AlB2N2Sb (Cm)
functional: PW91
remark: doubtful: the gap is so narrow that the bands may be crossed or inverted
computed smallest direct gap: 0.206 eV

cubic HfPbO3
functional: PBE
computed smallest direct gap: 2.469 eV
measured: HfPbO3 (perovskite, Pbam): band gap = 3.4 eV (optical measurement)

Ca3AsBi (Pm-3m)
functional: r²SCANh
computed smallest direct gap: 0.827 eV

ordered KSn0.5Ge0.5Cl3 (Pm), +1.5% biaxial strain in the (100) plane
functional: HSE06@PBE
computed smallest direct gap: 3.912 eV

Hf3Si3N8 (Imm2)
functional: HSE06
computed smallest direct gap: 2.434 eV

ordered Mg2Hf0.5Ti0.5O4 (P2221), +1.6% biaxial strain in the (001) plane
functional: AM05
computed smallest direct gap: 3.606 eV

rock-salt RbBr (Fm-3m), +1% biaxial strain in the (001) plane
functional: GW (G0W0@PBE)
computed smallest direct gap: 6.715 eV
measured: unstrained RbBr (NaCl structure, Fm-3m): band gap = 7.2 eV

ordered Hg0.5Zn0.5Se (P-3m1)
functional: r²SCAN+D3(BJ)
computed smallest direct gap: 0.718 eV

K3NbO8 (I-42m)
functional: PBE0@PBE
computed smallest direct gap: 6.012 eV

ordered Ge0.5Si0.5O2 (P21), +1.6% biaxial strain in the (001) plane
functional: PBEsol
computed smallest direct gap: 4.112 eV

HfSnS4 (P-3m1)
functional: PBE+D3(BJ)
computed smallest direct gap: 1.618 eV

SnSi3 (P3)
functional: PBEsol
computed smallest direct gap: 0.348 eV

cubic diamond (C)
functional: HSE03
computed smallest direct gap: 6.762 eV
measured: smallest direct gap = 7.3 eV (diamond, Γ25'v to Γ15c)

NaLiC2 (Imm2), +2% biaxial strain in the (010) plane
functional: B3LYP
computed smallest direct gap: 5.309 eV

MgBaK2P2O8 (P-3m1), -1.5% biaxial strain in the (0001) plane
functional: HSE06@PBE
computed smallest direct gap: 7.618 eV

CdHg2S3 (Imm2)
functional: PBE
remark: doubtful: the gap is so narrow that the bands may be crossed or inverted
computed smallest direct gap: 0.103 eV